Simulation summary

compound  symmetry  case  theory  remark  result  experiment
fcc Ir  Fm-3m  -  r²SCAN  -  elastic modulus C44 269.6 GPa; Poisson's ratio from the Hill-averaged bulk and shear moduli 0.243; polycrystalline longitudinal sound velocity 5.575 km s⁻¹; speed of sound (shear waves, polycrystal) 3.249 km s⁻¹; θ_D from elastic constants 442.2 K  C44 256 GPa (single crystal, 300 K), Poisson's ratio 0.26, longitudinal speed of sound 5.416 km/s (cubic, 0 K), transverse speed of sound 3.145 km/s (298 K, quasi-isotropic), Debye temperature 425 K (fcc, 0 K)
InBAsSb  R3m  -  MACE-MPA-0 (machine-learned potential)  -  formation energy 0.2 eV atom⁻¹  -
SrHfMn2Ga10  Pmmm  -  LDA  -  unit-cell edge length a 4.135 Å; length of lattice vector b 6.729 Å; c lattice constant 8.296 Å; ρ 7.721 g cm⁻³; nearest-neighbor distance averaged over all atoms 2.546 Å; shortest Mn–X distance (X in the first shell) 2.409 Å  -
VW7N8  P3m1  -0.75% uniaxial strain along [0001]  PET-MAD-S 1.6 (machine-learned potential)  -  V/N 10 Å3/atom  -
VNb2TaO8  P2/m  -0.5% biaxial strain in the (100) plane  MACE-MPA-0 (machine-learned potential)  -  strain energy per atom 0.350 meV atom⁻¹; ⟨σ_∥⟩ (tension positive) -0.923 GPa  -
ordered In0.5Al0.5P0.75As0.25  R3m  -  LAK  -  m_h* (harmonic average over directions) 0.290 m_0  -
NbW2MoSi8  Cmmm  -  GGA-PBE  doubtful: the average over energy may be far from the value at the Fermi level itself, and can even change the other way  density of states within about 0.4 eV of the Fermi energy 0.232 states/eV per atom  -
C  Fd-3m  -  GGA-PBE  -  V/N 6 Å3/atom  volume 5.67 Å³/atom (diffraction)
Sn4GeSe10  P-3m1  +2.4% uniaxial strain along [1-100]  PBE+D3(BJ)  -  unit-cell edge length a 3.858 Å; c lattice constant 29.45 Å; ρ 5.932 g cm⁻³; nearest-neighbor distance averaged over all atoms 2.699 Å; shortest Se–X distance (X in the first shell) 2.624 Å; longest Se bond length in the first coordination shell 2.746 Å  -
Li8Se3O  Pm-3m  on the lattice of Li8S3O  r²SCAN  -  m_e* 0.44 m_0  -
CaMg2Bi2  P-3m1  +0.5% uniaxial strain along [1-100]  GGA-PBEsol  -  unit-cell edge length a 4.751 Å; c lattice constant 7.583 Å; ρ 5.694 g cm⁻³; nearest-neighbor distance averaged over all atoms 2.989 Å; shortest Mg–X distance (X in the first shell) 2.918 Å; longest Mg bond length in the first coordination shell 2.972 Å  unstrained CaMg2Bi2 (Al2CaSi2 type, P-3m1): a = 4.73, c = 7.68 Å (X-ray diffraction), density 5.8 g/cm³ (direct density measurement)
Pb2TiSnO6  I4mm  +1.5% biaxial strain in the (001) plane, other dimensions held  GGA-PBE  -  calculated direct gap E_g,dir 2.116 eV  -
Sn2CGe  P-4m2  at 6 GPa  r²SCAN  -  lowest zone-center optical phonon frequency (negative if imaginary) 71.30 cm-1  -
ordered Sn0.5Ge0.5Te  -  nanosheet, +2% biaxial strain in its plane  GGA-PBEsol  -  m_h* (harmonic average over directions) 0.159 m_0; strain energy per atom 6.451 meV atom⁻¹; mean in-plane stress (σ_xx + σ_yy)/2 (negative in compression) 1.093 N/m  -
Cs3AgO  P6_3/mmc  -2% biaxial strain in the (10-10) plane  GGA-PBEsol  -  static ε_r 11  -
W4S5Se3  Pm  Pm order with 18% unlike pairs  PBE+D3(BJ)  -  ρ 8.572 g cm⁻³; nearest-neighbor distance averaged over all atoms 2.439 Å; unit-cell edge length a 5.536 Å; length of lattice vector b 3.198 Å; c lattice constant 12.39 Å; β (conventional cell) 90.02 °  -